Calculated properties

| formula | symmetry | method | result | lab value |
|---|---|---|---|---|
| Th3P4-type La3Te4 | - | PBEsol | mean atomic volume 30.9 Å^3/atom | volume = 31.88 Å³/atom (diffraction) |
| Hf4NbWN6 | Amm2, No. 38 | PBEsol | ΔH_f -1.49 eV per atom | - |
| SrBiCuS2Se | Cmcm, No. 63 | r2SCAN | electron effective mass 0.32 m_0 | - |
| Sc3Pd2Al3Ga | P-6 | vdW-DF-C09 | mean atomic volume 17.5 Å^3/atom | - |